With PW91, we obtain for γ-copper(I) iodide a Poisson's ratio (Voigt–Reuss–Hill average) of 0.332, a polycrystalline longitudinal elastic wave velocity vl of 3.249 km s⁻¹, a speed of sound (shear waves, polycrystal) of 1.629 km s⁻¹ and a Debye characteristic temperature from elastic data of 179.0 K. As measured, it has a longitudinal speed of sound of 2.797 km/s (zincblende, single crystal, 300 K, Hill average of single-crystal constants, ultrasonic pulse) and a Debye temperature of 181 K (zincblende). Calculations on Ga₅AlP₆ (Pm) ((001) in-plane biaxial strain of +3%, no out-of-plane cell relaxation) with HSE06@PBE yield a computed band-gap energy of 2.0 eV. With DFT (PBEsol), we obtain for AgBr (F-43m) a K0 of 37 GPa. In the lab, AgBr (Fm-3m) shows a bulk modulus of 40.5 GPa (300 K). Calculations on TlGaSeTe (R3m) with PBE+D3(BJ) yield a formation energy per atom of -0.2 eV per atom. Calculations on tungsten trisulfide (P4̄2₁m) with DFT (PBE) yield a mean density of states in a window of roughly ±0.4 eV centred on EF of 0.589 states/eV per atom. With DFT (PBE), we obtain for Ta₂VC₃ (I4/mmm) ((001)-plane biaxial strain: +0.75%) a volume of 11 Å^3/atom. With PBE+D3(BJ), we obtain for PbSnP₂ (R3m) ((0001) in-plane biaxial strain of +4.5%, no out-of-plane cell relaxation) (remark: without LO-TO splitting) an ω_max(Γ) of 351 cm⁻¹. With DFT (PBEsol), we obtain for a sheet of MoTe2 an E_vac − E_CBM of 3.7 eV. Calculations on cubic Cs2NaFeF6 (Fm-3m) with BLYP yield a net spin moment of 0.5 μ_B/atom. With DFT (PBEsol), we obtain for ordered AlP₀.₇₅Sb₀.₂₅ (Cm) (under +2.4% shear between [010] and [001]) (remark: doubtful) an average electron effective mass of 0.32 m_0. Calculations on Ti₃Al₅ (Pmmm) with DFT (r2SCAN) yield a mean density of states in a window of roughly ±0.2 eV centred on EF of 0.532 states/eV per atom. With SevenNet-0 (machine-learned potential), we obtain for ordered Mg₀.₅Zn₀.₅Se (Cm) a G_Hill of 19.50 GPa and a Young's modulus (Voigt–Reuss–Hill average) of 51.84 GPa.